First-principles data

orthorhombic TaTiW2 [Pmmm, orthorhombic]
functional: DFT-PBEsol
volume: 16.1 Å³/atom

monoclinic ordered Hf0.25Ti0.75O2 [P2/m, monoclinic], (001)-plane biaxial strain: -2.4%
functional: GFN1-xTB (tight binding)
volume: 9.5 Å³/atom

trigonal AlLaO3 [P3m1, trigonal]
functional: DFT-PBE
volume: 13.8 Å³/atom
experimental value: AlLaO3 (Pm-3m): volume 11.11 Å³/atom (diffraction)

trigonal CGe4Sn3 [P3m1, trigonal], (10-10)-plane biaxial strain: -0.75%
functional: DFT-PBE
volume: 24.6 Å³/atom

cubic CaPb3 [Pm-3m, cubic]
functional: DFT-PBEsol
volume: 28.8 Å³/atom
experimental value: volume 29.25 Å³/atom (diffraction)

Sn5MgO6 [P4mm]
functional: rev-vdW-DF2
volume: 17.9 Å³/atom

L12 AuCu3 [Pm-3m, cubic], at a pressure of 4 GPa
functional: MACE-MPA-0 (machine-learned potential)
volume: 13.2 Å³/atom
experimental value: AuCu3 (Pm-3m) at ambient pressure: volume 13.08 Å³/atom (diffraction)

Cu2ZrP2 [P-3m1]
functional: PET-OMAD-S (machine-learned potential)
volume: 15.0 Å³/atom

trigonal N2RuW [P3m1, trigonal], at a pressure of 10 GPa
functional: DFT (r2SCAN)
volume: 9.9 Å³/atom

orthorhombic C2Nb3 [Pnma, orthorhombic]
functional: DFT-PBE
volume: 12.5 Å³/atom

rhombohedral Al2NP [R3m, rhombohedral]
functional: revPBE+D3(BJ)
volume: 14.5 Å³/atom

cubic GeHfNi [F-43m, cubic], (001)-plane biaxial strain: -2%
functional: DFT-PBEsol
volume: 15.7 Å³/atom